Calculated properties

At the r²SCAN+D3(BJ) level, C₁₁H₈BrN₃O (P1̄, triclinic) (at 3 GPa) shows an atomic volume of 9.0 Å3/atom. Experimentally, C11H8BrN3O (P-1) at ambient pressure has a volume of 11.07 Å³/atom (298 K, diffraction).
According to MS2, NbCo3Si2 (P4/mmm) (remark: doubtful: it includes the strain energy of another functional's geometry) has a formation energy of -0.39 eV per atom.
At the GGA-PBEsol level, BaNbB₄ (P6/mmm, hexagonal) (on the lattice of CaNbB4) shows a single-crystal elastic constant C33 of 570.6 GPa, a single-crystal elastic constant C44 of 215.9 GPa, a Hill-averaged Poisson ratio of 0.208, a longitudinal sound speed in the polycrystalline material of 8.573 km s⁻¹, a vt (polycrystal) of 5.208 km s⁻¹ and an elastic Debye temperature θD of 788.2 K.
At the BEEF-vdW level, Y₂MoCo₂ (Immm, orthorhombic) shows an atomic volume of 18.9 Å3/atom.
At the HSE06 hybrid DFT level, AgIrPt₄Al₈ (P2/m, monoclinic) shows an atomic volume of 15.5 Å3/atom.
According to GGA-PBEsol, Pt2TeSe (P4/mmm) has a formation energy of -0.08 eV per atom.
At the rev-vdW-DF2 level, As₂S₂Se (R3̄m, rhombohedral) shows an atomic volume of 21.4 Å3/atom.
At the r2SCAN meta-GGA level, FePd3 (Pmmn) (spins parallel) shows a calculated electronic band gap of 0.00 eV. Experimentally, FePd3 (Pm-3m) has a band gap of 0 eV (a metal, no gap).
According to r²SCAN+rVV10, NbMn₂Te₆ (C2/m, monoclinic) (-1.6% biaxial strain in the (010) plane) has a DOS near EF (about ±0.2 eV) of 0.567 states/eV per atom, a spin polarization near the Fermi level of 5.49 % and a maximum local spin moment of 3.288 μB.
According to vdW-DF2, Ti₆NiAs₂ (P6̄2m, hexagonal) has a DOS near EF (about ±0.2 eV) of 0.834 states/eV per atom.
According to GGA-PBEsol, Mn4NiC2As (P-6m2) (+1.6% biaxial strain in the (11-20) plane) has an atomic volume of 10.6 Å3/atom.
At the r2SCAN meta-GGA level, SiSn (Cm) (-0.5% biaxial strain in the (001) plane) shows a lattice constant a of 11.64 Å, a length of lattice vector b of 4.215 Å, a c-axis lattice parameter of 14.29 Å, a crystallographic density Dx of 4.174 g/cm3, an average distance from each atom to its closest neighbor of 2.497 Å and a d_min(Sn–first shell) of 2.518 Å.
At the DFT-LDA level, Ir4HgIn3 (P4/mmm) shows a calculated electronic band gap of 0.00 eV.
According to r2SCAN meta-GGA, Sn₆Se₅ (C2/m, monoclinic) (on the lattice of Pb6Se5) has a DOS near EF (about ±0.4 eV) of 0.362 states/eV per atom.
According to HSE06 hybrid DFT, MnPd₂In (Fm3̄m, cubic) (+1% biaxial strain in the (001) plane) has a total magnetic moment per atom of 1.17 μ_B/atom.
According to vdW-DF2, Ga₄Al₃P₂As₅ (Imm2, orthorhombic) has a conduction-band effective mass of 0.10 m_0.
At the rev-vdW-DF2 level, SiF4 (C2/c) shows a calculated electronic band gap of 7.82 eV.
At the r²SCAN-L level, Hf₂TaMoS₈ (P3m1, trigonal) shows a DOS near EF (about ±0.4 eV) of 0.354 states/eV per atom.
According to GGA-PBEsol, Ge₂Si (I4/mcm, tetragonal) has a formation energy of 0.33 eV per atom.
At the r²SCAN+rVV10 level, FeSn₂C₆P₆ (P3̄1m, trigonal) shows a conduction-band effective mass of 0.39 m_0.
At the DFT-LDA level, CrSn₄C₅ (P3m1, trigonal) (remark: doubtful: it includes the strain energy of another functional's geometry) shows a formation energy of 0.86 eV per atom.
At the r²SCAN+D3(BJ) level, AsS2 (P63/mmc) (remark: doubtful: it relaxed to a cell whose proportions differ from the given one's by over 8%) shows an atomic volume of 19.2 Å3/atom.
According to r²SCAN+rVV10, MnSnSe₄ (P2/m, monoclinic) (spins parallel) has a total magnetic moment per atom of 0.49 μ_B/atom.
According to PET-OMAD-S (machine-learned potential), WIrO4 (Cmmm) (+1% biaxial strain in the (100) plane) has an atomic volume of 11.1 Å3/atom.